vacancy-ordered double perovskite Cs2SnCl6, -0.5% (001) biaxial strain by AM05 → electron band mass 0.66 m0
cubic W3Nb (space group #221) by PBEsol → calculated E_gap 0.00 eV
monoclinic SiO2 (space group #9) by revTPSS (remark: doubtful: it includes the strain energy of another functional's geometry) → formation energy -2.82 eV per atom [measured: formation enthalpy = -907.4 kJ/mol (298.15 K, assessed thermochemical data)]
tetragonal Na2HgO2 (space group #139) by r2SCAN → average volume per atom 15.2 Å3/atom [measured: volume = 15.58 Å³/atom (diffraction)]